Q: What does DFT (PBEsol) give for TaMo2S4 (No. 12) (cell parameters taken from VMo2S4)?
A: The density of states within about 0.2 eV of the Fermi level is 0.480 states/eV per atom.

Q: What does HSE06 hybrid DFT give for Mn4CoPtNi4 (P4/m) (+2% biaxial strain in the (001) plane) (remark: not the ground state)?
A: The density of states within about 0.2 eV of the Fermi level is 0.314 states/eV per atom, the spin polarisation near the Fermi level is -27.47 % and the largest spin moment on one atom is 3.937 μB.

Task: estimate the DFT (PBEsol) result for Pd4PtSe (No. 12).
Answer: density of states within about 0.2 eV of the Fermi level 0.739 states/eV per atom

Q: What does LDA (VWN) give for Pd3Ag2 (No. 123)?
A: The density of states within about 0.2 eV of the Fermi level is 0.859 states/eV per atom.

Task: estimate the r2SCAN+rVV10 result for HfVS3Te (P3m1) (+1.5% biaxial strain in the (0001) plane).
Answer: density of states within about 0.2 eV of the Fermi level 0.391 states/eV per atom, spin polarisation near the Fermi level 80.94 %, largest spin moment on one atom 1.536 μB, energy relative to the unstrained cell 3.917 meV/atom and mean in-plane stress, positive in tension 1.962 GPa

Q: What does r2SCAN meta-GGA give for BaCdPt (No. 129) (under biaxial strain of +2.4% in the (001) plane, other dimensions fixed)?
A: The density of states within about 0.2 eV of the Fermi level is 0.259 states/eV per atom, the energy relative to the unstrained cell is 9.005 meV/atom and the mean in-plane stress, positive in tension is 2.158 GPa.

Q: What does r2SCAN meta-GGA give for AuSbTe2 (No. 38)?
A: The density of states within about 0.2 eV of the Fermi level is 0.383 states/eV per atom and the mean Fermi velocity is 8.835 10⁵ m/s.

Task: estimate the vdW-DF result for FeSi-type chromium monosilicide (under biaxial strain of +1.5% in the (110) plane) (remark: doubtful: the average over energy may be far from the value at the Fermi level itself, and can even change the other way).
Answer: density of states within about 0.2 eV of the Fermi level 1.077 states/eV per atom

Task: estimate the r2SCAN meta-GGA result for HfPtNi4 (No. 216) (applied [001]–[110] shear of +2.25%).
Answer: density of states within about 0.2 eV of the Fermi level 0.904 states/eV per atom, energy relative to the unstrained cell 2.160 meV/atom and shear stress 2.499 GPa

Task: estimate the DFT (PBEsol) result for LuZr8 (P6/mmm).
Answer: density of states within about 0.2 eV of the Fermi level 0.729 states/eV per atom, shear modulus (Hill average) 50.90 GPa, Young's modulus (Hill average) 129.6 GPa, elastic constant C11 175.6 GPa, elastic constant C12 65.95 GPa and elastic constant C13 42.78 GPa

Q: What does HSE12 give for Zr4PdNi (I422)?
A: The density of states within about 0.2 eV of the Fermi level is 0.601 states/eV per atom.

Q: What does r2SCAN meta-GGA give for VHf2Se6 (No. 162)?
A: The density of states within about 0.2 eV of the Fermi level is 0.349 states/eV per atom, the spin polarisation near the Fermi level is 67.45 % and the largest spin moment on one atom is 1.499 μB.

Q: What does DFT (PBEsol) give for CaCoNiGe2 (No. 119)?
A: The density of states within about 0.2 eV of the Fermi level is 0.650 states/eV per atom, the spin polarisation near the Fermi level is 2.58 %, the shear modulus (Hill average) is 51.98 GPa, the Young's modulus (Hill average) is 133.0 GPa, the elastic constant C11 is 168.6 GPa and the elastic constant C12 is 46.86 GPa.

Task: estimate the DFT (PBEsol) result for EuCuAs (No. 109).
Answer: density of states within about 0.2 eV of the Fermi level 1.764 states/eV per atom, spin polarisation near the Fermi level 98.02 % and largest spin moment on one atom 6.528 μB
In the lab, EuCuAs (hexagonal BeZrSi-type, P63/mmc) shows an ordered moment of 6.95 μB (for Eu, 1.5 K, powder neutron diffraction).

Task: estimate the DFT (PBEsol) result for SrCaIrGaO6 (No. 8) (uniaxially strained by +2% along [001], zero transverse strain) (remark: doubtful: two programs disagree under PBEsol).
Answer: density of states within about 0.2 eV of the Fermi level 0.516 states/eV per atom and spin polarisation near the Fermi level -37.45 %

Task: estimate the r2SCAN meta-GGA result for AuAgPd2In2 (No. 156) (under biaxial strain of +1% in the (0001) plane).
Answer: density of states within about 0.2 eV of the Fermi level 0.366 states/eV per atom and mean in-plane stress, positive in tension 2.416 GPa

Task: estimate the TPSS result for Cd5Se4Te (No. 139).
Answer: density of states within about 0.2 eV of the Fermi level 0.210 states/eV per atom

Q: What does r2SCAN meta-GGA give for Sn2MnReO6 (No. 225) (remark: doubtful)?
A: The density of states within about 0.2 eV of the Fermi level is 0.465 states/eV per atom, the spin polarisation near the Fermi level is -29.37 % and the largest spin moment on one atom is 4.167 μB.

Q: What does DFT-LDA give for TiFePd2 (No. 139)?
A: The density of states within about 0.2 eV of the Fermi level is 0.727 states/eV per atom, the mean Fermi velocity is 3.457 10⁵ m/s, the spin polarisation near the Fermi level is -48.52 % and the largest spin moment on one atom is 2.310 μB.

Task: estimate the OFR2 result for ZrRu7 (Fm-3m).
Answer: density of states within about 0.2 eV of the Fermi level 0.993 states/eV per atom

Task: estimate the r2SCAN meta-GGA result for LaV2O6 (C2/m) (on the lattice of ScV2O6).
Answer: density of states within about 0.2 eV of the Fermi level 0.411 states/eV per atom, spin polarisation near the Fermi level 100 % and largest spin moment on one atom 0.526 μB

Q: What does r2SCAN meta-GGA give for PdSn3 (No. 59) (under biaxial strain of +1% in the (001) plane, other dimensions fixed) (remark: doubtful: the k-mesh, or the interpolation on it, may be too coarse)?
A: The density of states within about 0.2 eV of the Fermi level is 0.450 states/eV per atom.

Q: What does DFT-LDA give for BaMnSb (No. 129) (remark: not the ground state)?
A: The density of states within about 0.2 eV of the Fermi level is 0.949 states/eV per atom, the spin polarisation near the Fermi level is -58.59 %, the largest spin moment on one atom is 3.262 μB, the magnetocrystalline anisotropy per volume (positive for an easy axis) is 0.183 MJ/m³ and the orbital moment of the most magnetic element is 0.057 μB.

Task: estimate the optB88-vdW result for FeZr2Ga2 (No. 127).
Answer: density of states within about 0.2 eV of the Fermi level 0.713 states/eV per atom, spin polarisation near the Fermi level -12.32 % and largest spin moment on one atom 1.804 μB

Task: estimate the DFT-LDA result for Ru8Si (I4/mmm).
Answer: density of states within about 0.2 eV of the Fermi level 0.933 states/eV per atom

Q: What does r2SCAN meta-GGA give for Mn3Pt7 (No. 12) (-1% [010] uniaxial strain)?
A: The density of states within about 0.2 eV of the Fermi level is 0.711 states/eV per atom, the spin polarisation near the Fermi level is 13.71 %, the largest spin moment on one atom is 4.086 μB, the energy relative to the unstrained cell is 0.765 meV/atom and the uniaxial stress, positive in tension is -1.465 GPa.

Q: What does DFT (PBEsol) give for Ti2Ta5 (No. 139)?
A: The density of states within about 0.2 eV of the Fermi level is 1.634 states/eV per atom.

Task: estimate the r2SCAN meta-GGA result for Sc3FeGa3Ge2 (No. 189) (under biaxial strain of -1% in the (10-10) plane).
Answer: density of states within about 0.2 eV of the Fermi level 0.237 states/eV per atom, energy relative to the unstrained cell 2.459 meV/atom and mean in-plane stress, positive in tension -2.294 GPa

Task: estimate the DFT (PBEsol) result for Ni3P2 (No. 115) (+2% [100] uniaxial strain).
Answer: density of states within about 0.2 eV of the Fermi level 0.724 states/eV per atom, energy relative to the unstrained cell 1.030 meV/atom and uniaxial stress, positive in tension 1.056 GPa

Task: estimate the DFT (PBEsol) result for Hg7Ag2 (No. 162).
Answer: density of states within about 0.2 eV of the Fermi level 0.302 states/eV per atom, elastic constant C11 118.0 GPa, elastic constant C12 125.9 GPa, elastic constant C13 109.2 GPa, elastic constant C33 110.4 GPa and elastic constant C44 -12.87 GPa

Q: What does DFT (PBEsol) give for Mg2Pt4B (No. 65) (P = 12 GPa)?
A: The density of states within about 0.2 eV of the Fermi level is 0.285 states/eV per atom.

Q: What does r2SCAN meta-GGA give for VNb5Sn2 (P-4m2) (remark: doubtful: the cells may differ in a second way, such as a distortion that only some of them made, so their differences needn't come from the stated change)?
A: The density of states within about 0.2 eV of the Fermi level is 1.406 states/eV per atom.